DFT results

AlSe in C2/m
functional: r²SCAN+rVV10
average electron effective mass: 0.96 mₑ

CsK4Pd3F12 in Im-3
functional: r²SCAN
saturation magnetisation μ_0M_s: 0.031 T
spin polarization P at the Fermi energy: -100 %

Pd2Au3Zn in P-1
functional: r²SCAN
electric field gradient V_zz at Zn: -1.73 ×10²¹ V/m²
asymmetry parameter of the electric field gradient at Zn: 0.44
magnitude of C_Q(Zn): 5.09 MHz
max. NQR freq. (Zn): 1.47 MHz

Mg2TaMoO6 in P21/m
functional: r²SCAN+U shifted to the HSE06 gap
index of refraction for b-polarized light (589 nm): 2.19
n(589 nm) at 35° from the a axis: 2.33
refractive index n for 589 nm light polarised at 34° to the c axis: 2.38

Mn2RhSi in I-4m2
functional: r²SCAN
Im ε_inter at ħω = 3 eV: 20
Im ε_inter at ħω = 5 eV: 9.0

Na2Y2ZrSe6 in C2/m
functional: r²SCAN+rVV10
⟨V_Bader⟩(Na): 9.5 Å3
⟨V_Bader⟩(Y): 14.9 Å3
⟨V_Bader⟩(Zr): 13.5 Å3
⟨V_Bader⟩(Se): 37.5 Å3

Na2MnCr2Se6 in C2/m
functional: r²SCAN
formation enthalpy: -0.98 eV atom⁻¹

BiNi2SbO6 in R3
functional: r²SCAN+U
bulk modulus: 157 GPa

NbNi2Te3 in P21/m
functional: r²SCAN+rVV10
calculated bandgap energy: 0.00 eV

La4CoGe in C2/c
functional: r²SCAN
net spin moment: 0.13 μB/atom

Ti6C2N in P42/mnm
functional: r²SCAN
volume-normalized absorption cross section of a small nanosphere in water (400–700 nm): 14 μm²/μm³
volume-normalized absorption cross section of a small nanosphere in water (700–1350 nm): 6.8 μm²/μm³

PbCd(BO3)2 in R-3
functional: r²SCAN
average electron effective mass: 0.54 mₑ

Sc8PtSn2 in C2/m
functional: r²SCAN
atomic volume: 23.1 Å^3/atom

RbCdPuBr6 in P-31c
functional: r²SCAN+U
width of the fully spin-polarized energy window below the VBM: 1.03 eV
energy of the other spin channel's band edge above the conduction band minimum: 1.14 eV

Mg4Au2Ga5 in P2/m
functional: r²SCAN
plasma frequency: 6.27 eV
root mean square (RMS) electron velocity on the Fermi surface: 9.50 ×10⁵ m/s
product of resistivity and mean free path: 12.8 ×10⁻¹⁶ Ω m²
minimum plasma frequency: 5.38 eV
Drude plasma energy (maximum over directions): 7.38 eV
ρ_0λ along the best axis: 9.89 ×10⁻¹⁶ Ω m²

Mg5Pd4In4 in I4/m
functional: r²SCAN
calculated bandgap energy: 0.00 eV

Sc3Ag2Zn9 in Immm
functional: r²SCAN
plasma frequency: 4.01 eV
root mean square (RMS) electron velocity on the Fermi surface: 4.64 ×10⁵ m/s
product of resistivity and mean free path: 15.6 ×10⁻¹⁶ Ω m²
minimum plasma frequency: 3.24 eV
Drude plasma energy (maximum over directions): 4.80 eV
ρ_0λ along the best axis: 11.8 ×10⁻¹⁶ Ω m²

C15H15N5O3Zn in P-1
functional: r²SCAN+rVV10
hole mass m_h at 11 degrees from [01−1]: 14 mₑ
valence-band hole effective mass at an angle of 16° to the reciprocal axis a*: 26 mₑ

Sr5Sn2P6 in Pbam
functional: r²SCAN+rVV10
elastic stiffness constant C11: 88.5 GPa
elastic stiffness constant C12: 37.0 GPa
elastic stiffness constant C13: 21.9 GPa
elastic stiffness constant C22: 84.8 GPa
elastic stiffness constant C23: 27.4 GPa
elastic stiffness constant C33: 105 GPa

LiBe2AsH2 in P21/m
functional: HSE06
calculated bandgap energy: 3.55 eV

WPd4Pt4 in I4/mmm
functional: r²SCAN
elastic stiffness constant C11: 351 GPa
elastic stiffness constant C12: 148 GPa
elastic stiffness constant C13: 205 GPa
elastic stiffness constant C33: 319 GPa
elastic stiffness constant C44: 108 GPa
elastic stiffness constant C66: 50.0 GPa

sinnerite (Cu6As4S9)
functional: r²SCAN
formation enthalpy: -0.27 eV atom⁻¹
expt.: formation enthalpy = -434 kJ/mol (at 298 K, by electromotive force measurements)

V3SeBr7 in Cm
functional: r²SCAN+U+rVV10
width of the fully spin-polarized energy window below the VBM: 0.48 eV
energy of the other spin channel's band edge above the conduction band minimum: 1.12 eV

LiCmTe2 in R-3m
functional: r²SCAN+rVV10
net magnetic moment: 0.00 μB per formula unit